TiAu2 (I4/mmm, #139), (001) surface plane, thickness t = 8.5 Å
functional: MACE-MPA-0 (machine-learned potential)
E_surf: 1.23 J/m²

Cr3B4 (Immm, #71)
functional: GGA-PBE
E_f: -0.46 eV atom⁻¹
experimental value: formation enthalpy -281.2 kJ/mol (orthorhombic, 298 K)

ordered Ga0.2Al0.8P (I-4m2, #119), (100) surface plane, thickness t = 3.9 Å
functional: GGA-PBE
valence band maximum below the vacuum level: 5.96 eV

ordered Ge1.5Si1.5N4 (R3, #146), neutral N monovacancy (next to 3 Ge), 28-site supercell, all Δμ = 0 relative to the elemental phases
functional: GGA-PBE
remark: doubtful
energy of formation: 2.30 eV

LaNiBN (P4/nmm, #129), (100) surface plane, thickness t = 3.8 Å
functional: GGA-PBE
electronic DOS in a window of about ±0.2 eV centered on the Fermi energy: 0.575 states/eV per atom

CoAl (R-3m, #166), (10-10) surface plane, thickness t = 3.9 Å
functional: PET-OMat-S (machine-learned potential)
E_surf: 1.69 J/m²

Ag2ZnSiSe4 (I-4, #82)
functional: GGA-PBE
lowest Γ-point phonon frequency excluding acoustic modes (imaginary reported as negative): 25.44 cm-1

CrNbC2 (P-6m2, #187), (11-20) surface plane, thickness t = 7.3 Å
functional: MACE-MPA-0 (machine-learned potential)
E_surf: 2.10 J/m²

InS (P-6m2, #187), atomically thin sheet, thickness of 4 layers
functional: HSE06+D3(BJ)
electron affinity: 4.43 eV

ordered Cd0.5Mg0.25Zn0.25S0.75Te0.25 (Pm, #6), neutral interstitial S, 32-site supercell, all Δμ = 0 relative to the elemental phases
functional: AM05
remark: doubtful: it includes the strain energy of another functional's geometry
energy of formation: 1.29 eV

GeBi2Te4 (R-3m, #166), atomically thin sheet, 1-layer
functional: r²SCAN+rVV10
electron affinity: 4.18 eV

ordered NiGe0.5Si0.5 (Pmn21, #31), (100) surface plane, thickness t = 10.1 Å
functional: GGA-PBE
work function Φ: 4.79 eV

WO3 (Cmcm), neutral O vacancy (next to 1 W), 32-atom cell, W-rich
functional: SCAN
remark: doubtful: it includes the strain energy of another functional's geometry
energy of formation: 1.73 eV

dolomite-type SrB2SnO6, In replacing Sn, substituted fraction x = 1/4
functional: vdW-DF-cx
total magnetization of the cell: 0.999 μB
maximum atom-resolved spin moment: 0.074 μB

AgCd2CCl (Pm), neutral Cl interstitial, 30-atom cell
functional: GGA-PBE
largest atomic shift in the host crystal: 0.853 Å

NbWS3Se (P1, #1)
functional: r²SCAN+D3(BJ)
cell parameter a: 3.287 Å
unit-cell parameter b: 5.700 Å
c lattice constant: 12.79 Å

CdHgZn2Se3S (Pm)
functional: DFT-LDA
cell volume per atom: 23.8 A^3/atom

Sn5ZnO6 (Pmm2, #25)
functional: SevenNet-0+D3(BJ) (machine-learned potential)
cell volume per atom: 16.4 A^3/atom

CuPt-ordered GaAlAs2 (R3m), (11-20) surface, 8.0 Å film
functional: GGA-PBEsol
E_surf: 0.75 J/m²

zincblende GaN, (110) surface plane, thickness t = 4.8 Å
functional: GGA-PBE
valence band maximum below the vacuum level: 5.43 eV
experimental value: GaN (P63mc): ionisation energy 7.5 eV (p-type; sum of electron affinity and band gap)

wurtzite ZnSe (P63mc, #186), (11-20) surface plane, thickness t = 7.9 Å
functional: DFT-LDA
electron affinity: 3.65 eV
experimental value: ZnSe (cubic, F-43m): electron affinity 4.09 eV

ZrTiSi2 (Pmn21), (100) surface, 5.6 Å film
functional: DFT-LDA
electronic DOS in a window of about ±0.2 eV centered on the Fermi energy: 0.558 states/eV per atom

ordered PbHf0.25Zr0.75S3 (Pm, #6)
functional: WC
remark: doubtful: it includes the strain energy of another functional's geometry
excess enthalpy over a mechanical mixture of Pnma PbZrS3 and Pnma PbHfS3: 0.163 meV atom⁻¹

NaLi2H3 (P-3m1), (10-10) surface, 13.1 Å film
functional: HSE06@PBE
theoretical band gap: 3.79 eV

ordered ZnSe0.4Te0.6 (R3m, #160)
functional: PBEsol+U
CBM effective mass: 0.11 m_e

Rh (Fm-3m, #225), (110) surface plane, thickness t = 5.3 Å
functional: GGA-PBEsol
work function Φ: 4.84 eV
experimental value: work function 4.8 eV ((110) face)

MgAl2SiO6 (P-3m1), neutral Mg-on-Si antisite, 40-atom cell
functional: PBE+D3(BJ)
average outward displacement of the defect's nearest neighbors: 0.154 Å
largest atomic shift in the host crystal: 0.172 Å

1T-CrTe2, atomically thin sheet, 1-layer
functional: GGA-PBEsol
electronic DOS in a window of about ±0.2 eV centered on the Fermi energy: 0.638 states/eV per atom
spin polarization around the Fermi energy: 67.88 %
maximum atom-resolved spin moment: 2.597 μB

TiNbCN (I-4m2, #119), B replacing N (next to 4 Nb and 2 Ti), x_B = 25%
functional: rev-vdW-DF2
electronic DOS in a window of about ±0.4 eV centered on the Fermi energy: 0.332 states/eV per atom

LaYAl2O6 (R32, #155), Ge replacing Al, substituted fraction x = 1/8
functional: PET-OMat-S (machine-learned potential)
substitution energy E_sub: 4.87 eV

CoCuAl2 (Pmn21, #31), (100) surface plane, thickness t = 6.2 Å
functional: GGA-PBEsol
work function Φ: 4.74 eV

WCrSe4 (P-6m2, #187), P replacing Se (next to 3 W), substituted fraction x = 1/16
functional: rev-vdW-DF2
cell parameter a: 3.260 Å
c lattice constant: 12.64 Å
mean distance between the dopant and its 3 nearest neighbours: 2.413 Å
lattice volume change on a per-atom basis: -1.704 %